Benchmark for Ce2Fe2O3S2 (I4/mmm)

Lattice constant a: calculated: PBEsol 3.892 Å | measured: 4.002 Å (powder X-ray diffraction); 4.012 Å (powder X-ray diffraction)
Lattice constant c: calculated: PBEsol 16.21 Å | measured: 17.689 Å (powder X-ray diffraction); 17.652 Å (powder X-ray diffraction)